First-principles data

CaP2O6 [C2/m] by optB86b-vdW => volume 13.2 Å³ per atom [measured: CaP2O6 (Cc): volume 12.78 Å³/atom (273 K, diffraction)]
magnesium yttrium platinum silicide (MgYPt<sub>2</sub>Si<sub>2</sub>) [P-3m1, no. 164] by SCAN => formation energy -1.16 eV per atom
ordered Sn<sub>0.125</sub>Si<sub>0.875</sub> [R3m, no. 160] by MS0 => volume 21.8 Å³ per atom
ruthenium cobalt lead oxide (RuCoPbO<sub>6</sub>) [P312, no. 149] by MACE-MPA-0 (machine-learned potential) => volume 12.8 Å³ per atom
InSe [C2/m], +1.5% biaxial strain in the (100) plane by HSE06+D3 => calculated band gap 1.73 eV [measured: unstrained InSe (phase not stated): band gap 1.2 eV]
Y2ZnGe3 [P-6m2] by HSEsol+SOC => calculated band gap 0.00 eV
Ti<sub>8</sub>LiPtCu<sub>2</sub> intermetallic [C2/m, no. 12] by BEEF-vdW => density of states within about 0.4 eV of the Fermi level 0.828 states/eV per atom, energy of mixing from Ti4LiCu and Ti4PtCu in the Cmmm structure 0.340 meV/atom
RbO<sub>3</sub>Br [R3m, no. 160] by LAK => calculated band gap 4.33 eV